Calculated properties

rhombohedral AgTaS3 (No. 161)
functional: r2SCAN meta-GGA
average volume per atom: 20.4 Å³/atom
observed: AgTaS3 (Cmc21): volume 18.39 Å³/atom (diffraction)

tetragonal CuO (No. 131)
functional: DFT-LDA
DOS near E_F (about ±0.2 eV): 0.529 states/eV per atom
Fermi-surface average of v_F: 3.141 10⁵ m/s

monoclinic ordered MoS0.75Se1.25 (No. 6), uniaxial strain ε = -1% along [100]
functional: PBE+D3(BJ)
lattice parameter along the a axis: 5.529 Å
unit cell dimension b: 3.235 Å
cell length c: 12.59 Å
theoretical density: 6.451 g/cm3
average nearest-neighbour interatomic distance: 2.445 Å
shortest S–neighbor distance in the first coordination shell: 2.388 Å

rhombohedral Ba2LaTaO6 (No. 148), (0001) biaxial strain, ε = +1.5%
functional: PET-OMAD-S (machine-learned potential)
average volume per atom: 16.4 Å³/atom

LiCd5O3F5 (R3m)
functional: HSE06@PBE
calculated minimum direct energy gap: 2.298 eV

Sc3AlO6 (Cm), +1.6% uniaxial strain along [010], other dimensions held
functional: DFT (PBE)
remark: doubtful
hole effective mass (harmonic mean over directions): 2.671 m_0

CoPtFe (P3m1)
functional: EAM (force field)
second-order elastic constant C44: 43.95 GPa
Poisson's ratio (Voigt–Reuss–Hill average): 0.375
polycrystalline longitudinal sound velocity: 4.158 km s⁻¹
polycrystalline transverse sound velocity: 1.862 km s⁻¹
Debye characteristic temperature from elastic data: 270.9 K

tetragonal ordered AlP0.5As0.5 (No. 115)
functional: MACE-MPA-0 (machine-learned potential)
bulk modulus B_0: 92 GPa

tetragonal TiNbO4 (No. 119)
functional: DFT (PBEsol)
DOS near E_F (about ±0.2 eV): 0.585 states/eV per atom
spin polarization ratio near the Fermi energy: 55.05 %
maximum spin magnetic moment on a single atom: 0.390 μB

cubic ordered PbS0.5Se0.5 (No. 227)
functional: DFT (PBE)
remark: doubtful: it includes the strain energy of another functional's geometry
energy relative to the P4/mmm ordering: -8.851 meV atom⁻¹

L12 VIr3
functional: DFT (PBEsol)
DOS near E_F (about ±0.2 eV): 0.562 states/eV per atom
Fermi-surface average of v_F: 4.623 10⁵ m/s

trigonal Li2ScAlO4 (No. 164)
functional: r2SCAN meta-GGA
m_e*: 0.51 m_0

orthorhombic TiTaSi2 (No. 71)
functional: r2SCAN meta-GGA
remark: doubtful: it includes the strain energy of another functional's geometry
formation energy per atom: -0.39 eV/atom

GeSb2Te4, atomically thin sheet
functional: PW91
remark: doubtful
CBM depth below vacuum: 4.12 eV

antifluorite Rb2Se
functional: DFT (PBEsol)
Poisson's ratio (Voigt–Reuss–Hill average): 0.304
polycrystalline longitudinal sound velocity: 2.749 km s⁻¹
polycrystalline transverse sound velocity: 1.459 km s⁻¹
Debye characteristic temperature from elastic data: 140.0 K

NaCl-type MgSe
functional: MACE-MPA-0 (machine-learned potential)
remark: without LO-TO splitting
ω_max(Γ): 173 cm^-1

Ga3AlN4 (P-43m), +1% uniaxial strain along [111]
functional: HSE06@PBE
calculated minimum direct energy gap: 3.567 eV
observed: Ga3AlN4 (alloy, P63mc): band gap 3.95 eV (film, 106 nm, 300 K, spectroscopic ellipsometry)

hexagonal TaV3C4 (No. 187)
functional: WC
remark: doubtful
DOS near E_F (about ±0.2 eV): 0.652 states/eV per atom

cubic Sb (No. 225)
functional: DFT (PBE)
average volume per atom: 27.4 Å³/atom
observed: volume 24.49 Å³/atom (diffraction)

tetragonal SrFe2As2 (No. 139)
functional: rSCAN
DOS near E_F (about ±0.2 eV): 0.541 states/eV per atom

monoclinic Cu3GeO4 (No. 12)
functional: rev-vdW-DF2
average of the 4 shortest interatomic distances from the Cu site: 1.940 Å

rhombohedral ordered Ga0.25Sc0.25Al0.5N (No. 166)
functional: PET-OMat-S (machine-learned potential)
lowest Γ-point phonon frequency excluding acoustic modes (imaginary reported as negative): 117.2 cm^-1

BiSbTe3, sheet, +3.2% biaxial strain in its plane
functional: DFT-LDA
remark: doubtful
energy difference ΔE with respect to the unstrained lattice: 14.39 meV atom⁻¹

tetragonal IrPtCoAl3 (No. 99)
functional: DFT (PBEsol)
theoretical density: 11.14 g/cm3
average nearest-neighbour interatomic distance: 2.543 Å
lattice parameter along the a axis: 2.866 Å
cell length c: 9.565 Å
average of the 8 shortest interatomic distances from the Co site: 2.476 Å